Task: estimate the r²SCAN+rVV10 result for SnSi2O6 (space group C222).
Answer: computed electronic band gap 3.73 eV

Task: estimate the GW (G₀W₀@PBE) result for Ag2PtF6 (space group P-3m1).
Answer: computed electronic band gap 3.88 eV

Task: estimate the DFT-PBEsol result for Pb3Ti2SnO9 (space group P4mm) (ε_biax = -1% in the (100) plane).
Answer: computed electronic band gap 1.59 eV

Q: What does PET-OMat-S (machine-learned potential) give for MnP-type NiSi (space group Pnma)?
A: The volume per atom is 12.1 A^3/atom.
Experiment gives it a volume of 12.09 Å³/atom (diffraction).